## Cu5Sc6Zn (Cmmm)
DFT-r2SCAN results
calculated E_gap: 0.00 eV

## Bi2CaO6Zr (R3), cadmium atom occupying a bismuth lattice site (site 2 of 2), substituted fraction x = 1/8
DFT-PBEsol results
total magnetization of the cell: 1 Bohr magnetons
highest spin moment of any atom: 0.076 Bohr magnetons

## Sc6Cu2O (P21/c), Fe substituting for Cu, 1 in 8
DFT-r2SCAN results
cell parameter a: 6.016 Å
cell length b: 6.227 Å
lattice parameter c: 10.54 Å
mean distance between the dopant and its 6 nearest neighbours: 2.610 Å
change in average atomic volume: -0.376 %

## BaCuGa2Pd(110) surface (P4/nmm), slab thickness = 10.9 Å
DFT (LDA) results
work function: 3.46 eV

## stannic sulfide (R-3m)
DD-r2SCANH results
calculated largest gap near EF: 2.554 eV
calculated gap between the highest occupied and lowest unoccupied levels: 2.554 eV
measured: SnS2 (phase not stated): band gap 2.18 eV (bulk)

## Co2SiZn(110) surface (P4/mmm), slab thickness = 15.2 Å
optPBE-vdW results
density of states N(E) averaged over approximately EF ± 0.2 eV: 0.654 states/eV per atom

## Ru6Ti5Zn (C2/m), niobium atom occupying a titanium lattice site (site 2 of 3), substituted fraction x = 1/10
DFT-PBEsol results
density of states N(E) averaged over approximately EF ± 0.4 eV: 0.465 states/eV per atom

## NaBaHgBi (F-43m), neutral Na-on-Hg antisite, 32-atom cell
DFT-PBEsol results
remark: doubtful
calculated largest gap near EF: 0.591 eV

## CoFeSi (Pnma)
WC results
density of states N(E) averaged over approximately EF ± 0.4 eV: 1.159 states/eV per atom
spin polarisation of the electronic states near the Fermi level: -23.72 %
highest spin moment of any atom: 1.074 Bohr magnetons

## Mo7Nb9 (Pm-3m), zirconium atom occupying a niobium lattice site (next to 8 Nb), substituted fraction x = 1/18
vdW-DF3-opt1 results
density of states N(E) averaged over approximately EF ± 0.4 eV: 0.820 states/eV per atom

## La2AuGe (P21/m), neutral Ar interstitial, 32-atom cell
DFT-PBEsol results
density of states N(E) averaged over approximately EF ± 0.4 eV: 0.883 states/eV per atom

## RbPS3 (Immm), (110) surface, 21.4 Å film
r2SCAN+D3(BJ) results
E_surf: 0.18 J/m2

## Ge2Rh5Si (Pbam)
rev-vdW-DF2 results
remark: doubtful: it includes the strain energy of another functional's geometry
formation energy per atom: -0.47 eV per atom

## zirconium(IV) fluoride (Ccce), nanosheet, 3 layers thick
EV93 results
EA: 3.55 eV

## Ga7Te10 (R32)
DFT-HSE06 results
formation energy per atom: -0.43 eV per atom
measured: formation enthalpy -958 kJ/mol (relying on a tabulated enthalpy of Ga₂Te₃, at 298 K, by the electromotive force method)

## CaAuP (P63/mmc)
r2SCAN0 results
calculated largest gap near EF: 0.435 eV
calculated gap between the highest occupied and lowest unoccupied levels: 0.435 eV

## Ga2LaSc2(100) surface (I4/mmm), slab thickness = 4.4 Å
DFT-r2SCAN results
calculated E_gap: 0.00 eV

## Ca2HfN4Ta (P2/m), phosphorus atom occupying a nitrogen lattice site (next to 3 Ca, 2 Hf and 1 Ta), substituted fraction x = 1/16
DFT-r2SCAN results
density of states N(E) averaged over approximately EF ± 0.4 eV: 0.205 states/eV per atom

## CdS5Sn5Te (Cm)
DFT-r2SCAN results
harmonic average of the effective mass of holes over crystal directions: 0.345 m_0

## Mg2Ga (R32), (10-10) surface, 4.6 Å film
AM05 results
remark: doubtful: it includes the strain energy of another functional's geometry
E_surf: 0.88 J/m2

## Ga4Se3S (Pmc21)
r2SCAN-L results
calculated Eg^dir: 1.476 eV

## CoNi2Pd(110) surface (P4/mmm), slab thickness = 7.3 Å
vdW-DF2 results
density of states N(E) averaged over approximately EF ± 0.2 eV: 1.382 states/eV per atom
spin polarisation of the electronic states near the Fermi level: -71.21 %
highest spin moment of any atom: 1.863 Bohr magnetons

## Be2GeP4Sn(100) surface (I-4), slab thickness = 13.2 Å
DFT-PBEsol results
remark: doubtful: the cells may differ in a second way, such as a distortion that only some of them made, so their differences needn't come from the stated change
EA: 4.96 eV

## FeSi-type AlPd, gallium atom occupying an aluminum lattice site, substituted fraction x = 1/16
DFT-r2SCAN results
substitution energy: 0.56 eV

## Mo2STe5W (Cm)
r2SCAN+rVV10 results
D_calc: 7.759 g/cm3
nearest-neighbor distance averaged over all atoms: 2.617 Å
cell parameter a: 18.07 Å
cell length b: 3.480 Å
lattice parameter c: 7.384 Å
lattice parameter β (conventional cell): 105.4 °

## Hf3Pd5(110) surface (P4/mmm), slab thickness = 7.2 Å
r2SCAN+D3(BJ)-ATM results
remark: doubtful: it includes the strain energy of another functional's geometry
E_surf: 1.85 J/m2

## potassium lanthanum sulfide (R-3m)
DFT-PBEsol results
volume: 28.2 Å³/atom
measured: volume 28.79 Å³/atom (300 K, diffraction)

## AuGaZr(11-20) surface (P6_3mc), slab thickness = 4.4 Å
optPBE-vdW results
remark: doubtful: it includes the strain energy of another functional's geometry
E_surf: 1.41 J/m2

## HfAgZn, (100) film, about 8 Å thick (on the ordered crystal's own axes), with Pd for the outermost Ag
DFT-PBEsol results
density of states N(E) averaged over approximately EF ± 0.2 eV: 0.736 states/eV per atom

## N5Nb2Ta2V (P-6m2), neutral native nitrogen interstitial, 40 atoms/cell
SOGGA results
density of states N(E) averaged over approximately EF ± 0.4 eV: 0.175 states/eV per atom

## Fe2Nd2O3Se2(100) surface (I4/mmm), slab thickness = 3.9 Å
DFT-r2SCAN results
calculated E_gap: 0.32 eV

## As3Ga6NP2 (C2), neutral hydrogen interstitial, 36 atoms/cell
DFT-HSE06 results
calculated largest gap near EF: 1.214 eV
calculated gap between the highest occupied and lowest unoccupied levels: 0.000 eV